First-principles data

HSE12s predicts that the Au1 Fe1 Pd2 (110) surface [P4/mmm, no. 123] (3.9 Å film) has a calculated VBM–CBM gap of 0.0 eV.
HISS predicts that the Ge2 Pt1 Zr2 (100) surface [P4/mbm, no. 127] (13.1 Å film) has a calculated VBM–CBM gap of 0.0 eV.
SCAN+rVV10 predicts that the Co1 Sb1 Sc4 (010) surface [C2/c, no. 15] (12.2 Å film) has a calculated VBM–CBM gap of 0.0 eV.
DFT-HSE06 gives F5 In1 Zr1 [Cm, no. 8] a calculated VBM–CBM gap of 4.3 eV.
r²SCAN+D3(BJ) predicts that a sheet of Hf2TaS5Te [Cm] (1 layer) has a calculated VBM–CBM gap of 0.0 eV.
DFT-HSE06 predicts that the Ca1 Ga1 Pt2 Si1 (100) surface [P4/nmm, no. 129] (6.2 Å film) has a calculated VBM–CBM gap of 0.0 eV.
DFT-PBEsol predicts that the Co1 Ni1 (11-20) surface [P-6m2, no. 187] (7.3 Å film) has a calculated VBM–CBM gap of 0.0 eV.
GW (G₀W₀@r²SCAN) gives the (11-20) face of LiN$_{3}$ (lithium azide) [R-3m, no. 166] (4.9 Å film) (remark: doubtful) a calculated VBM–CBM gap of 8.3 eV.
rVV10 gives the Ag3 P1 Se4 (100) surface [Pmn2$_{1}$, no. 31] (7.8 Å film) a calculated VBM–CBM gap of 1.3 eV.
HSE06+D3(BJ) gives a nanosheet of Mo1 Nb1 S3 Se1 [Pm, no. 6] (1 layer) a calculated VBM–CBM gap of 0.0 eV.
rVV10 gives the Hf2 Si2 W1 (100) surface [P4/mbm, no. 127] (16.5 Å film) a calculated VBM–CBM gap of 0.0 eV.
DFT-HSE06 gives the baddeleyite-type hafnium oxide (110) surface (7.2 Å film) a calculated VBM–CBM gap of 5.4 eV. In experiments on bulk HfO2 (P21/c), the band gap is 5.9 eV.
rev-vdW-DF2 predicts that Sb2 Se1 Te2 [C2/m, no. 12] has a calculated VBM–CBM gap of 0.0 eV. Experimentally, Sb2 Se1 Te2 (alloy, R-3m) has a band gap of 0.42 eV (98 K, FTIR).
DFT-r2SCAN predicts that the Cd3 S2 Te1 (10-10) surface [P6$_{3}$mc, no. 186] (7.4 Å film) has a calculated VBM–CBM gap of 1.3 eV.
DFT-HSE06 gives the Co1 Ni2 Ru1 (10-10) surface [R-3m, no. 166] (4.4 Å film) a calculated VBM–CBM gap of 0.0 eV.
HISS+SOC predicts that Ag1 Au1 In1 [I4mm, no. 107] has a calculated VBM–CBM gap of 0.0 eV.